We ran r2SCAN on FeCoBaCsO$_4$ (space group C2/m, monoclinic) and found that its volumetric mass density is 5.43 g/cc and its E$_{coh}$ per atom is 4.76 eV/atom.

We ran HSE06 on SnTaCs$_3$Sb$_4$ (space group P2$_1$, monoclinic) and found that its calculated bandgap is 1.08 eV.

When PtBaC$_2$ (space group P4/nmm, tetragonal) is calculated with r²SCAN+rVV10, the formation energy is -0.34 eV/atom.

When V2O5 (space group Cmcm) is calculated with DD-r²SCANH, the DD-r2SCANH minimum direct gap minus fundamental gap is 0.03 eV.

We ran r2SCAN on RuMnSrAs$_2$ (space group P4/nmm, tetragonal) and found that its net magnetic moment μ is 0.00 Bohr magnetons per atom.

We ran r2SCAN on ErK$_3$O$_3$ (space group C2/m, monoclinic) and found that its V/N is 21.1 Å^3/atom.

We ran r2SCAN on InNi$_2$Y$_6$ (space group Immm, orthorhombic) and found that its V/N is 25.7 Å^3/atom.

We ran r2SCAN on LaGdI6 (space group R3) (remark: the magnetic order is undecided) and found that its max. atomic moment is 7.01 μB, its magnetic polarization J is 0.21 T and its E(lowest non-FM order) − E(FM) is 0.0 meV per magnetic atom.

We ran r2SCAN on Cr$_3$FeS$_6$ (space group R3, rhombohedral) and found that its energy above the convex hull of competing phases is 30 meV/atom.

We ran r2SCAN on LiF (space group Pm$\bar{3}$n, cubic) and found that its V/N is 12.2 Å^3/atom. Measurements on LiF (Fm-3m) find a volume of 8.17 Å³/atom (diffraction).

We ran r²SCAN+U fit to orders, Monte Carlo on PdMnTl$_2$F$_6$ (space group P4/mmm, tetragonal) and found that its Néel temperature T$_N$ from a fit to the energies of magnetic orderings is 577 K.

When Tl$_3$CsF$_4$ (space group R3m, rhombohedral) is calculated with r²SCAN, harmonic, the lowest Γ-point optical phonon frequency (r2SCAN, negative if imaginary) is 23 cm-1, the highest zone-centre mode frequency from r²SCAN, neglecting LO–TO splitting is 183 cm-1, the lowest cell-doubling phonon frequency (r2SCAN, negative if imaginary) is 11 cm-1 and the phonon cutoff frequency from r2SCAN is 289 cm-1.

We ran r2SCAN on HoIn3 (space group Pm-3m) and found that its compression modulus is 63 GPa.

We ran r²SCAN+U on V$_2$MnCdO$_6$ (space group C2/m, monoclinic) and found that its V/N is 15.4 Å^3/atom.

When tetragonal TcTlO$_4$ is calculated with G0W0@r²SCAN, before the exciton, the calculated G0W0 band gap without excitonic effects is 4.44 eV.

We ran DFT (HSE06) on AlFeCoO$_4$ (space group Imma, orthorhombic) (start: HSE06) and found that its E$_g$ (HSE06 starting point for G₀W₀) is 2.26 eV.

We ran PBEsol on CuAl2-type FeGe$_2$ and found that its net magnetic moment μ is 0.00 Bohr magnetons per atom.

We ran PBE on La$_2$O$_2$S (space group I4/mmm, tetragonal) and found that its net magnetic moment μ is 0.00 Bohr magnetons per atom.

We ran r2SCAN on pentlandite-type PdCo$_8$S$_8$ (remark: the magnetic order is undecided) and found that its max. atomic moment is 0.57 μB, its magnetic polarization J is 0.00 T, its absolute spin polarisation at the Fermi level is 0.0 % and its E(lowest non-FM order) − E(FM) is -4 meV per magnetic atom.

We ran PBE on HoMo6S8 (space group R-3) (remark: 4f levels left out) and found that its calculated bandgap is 0.00 eV. Experimentally, HoMo6S8 (R-3) has a band gap of 0 eV (Chevrel phase, a metal, no gap).

When W$_2$Fe$_3$Mn$_3$O$_{12}$ (space group P1, triclinic) is calculated with r²SCAN+U, the max. atomic moment is 4.15 μB, the magnetic polarization J is 0.57 T and the E(lowest non-FM order) − E(FM) is -28 meV per magnetic atom.

When Hg$_3$AsS$_4$Cl (space group R3m, rhombohedral) is calculated with r²SCAN+rVV10, the net magnetic moment μ is 0.00 Bohr magnetons per atom.

When TiFe$_3$O$_6$ (space group P1, triclinic) is calculated with r²SCAN+U, the formation energy is -2.11 eV/atom.

We ran r2SCAN on Ga$_8$CoGd$_2$ (space group P4/mmm, tetragonal) and found that its V/N is 17.9 Å^3/atom.

We ran r2SCAN on NbCuLaK$_2$O$_7$ (space group I4mm, tetragonal) and found that its net magnetic moment μ is 0.02 Bohr magnetons per atom.

When NaSiO$_3$H (space group P1, triclinic) is calculated with optB86b-vdW, the formation energy is -2.22 eV/atom.

We ran PBE on BeAl2C2 (space group P63mc) and found that its volumetric mass density is 2.83 g/cc, its energy above the convex hull of competing phases is 31 meV/atom and its E$_{coh}$ per atom is 5.37 eV/atom.

When GdLaCl$_6$ (space group P$\bar{1}$, triclinic) is calculated with r2SCAN, the formation energy is -2.69 eV/atom.

When Co$_3$YC (space group Pm$\bar{3}$m, cubic) is calculated with r2SCAN, the compression modulus is 156 GPa.

We ran r2SCAN on WGaGdO$_6$ (space group P$\bar{1}$, triclinic) and found that its volumetric mass density is 7.68 g/cc and its E$_{coh}$ per atom is 6.23 eV/atom.

When PtFe$_3$ (space group R$\bar{3}$m, rhombohedral) is calculated with r2SCAN, the E(lowest non-FM order) − E(FM) is 171 meV per magnetic atom.

When FeMn$_3$ (space group P4/mmm, tetragonal) is calculated with r2SCAN, the volumetric mass density is 7.00 g/cc, the energy above the convex hull of competing phases is 49 meV/atom, the E$_{coh}$ per atom is 3.54 eV/atom and the density of states at the Fermi level is 0.44 per eV per atom.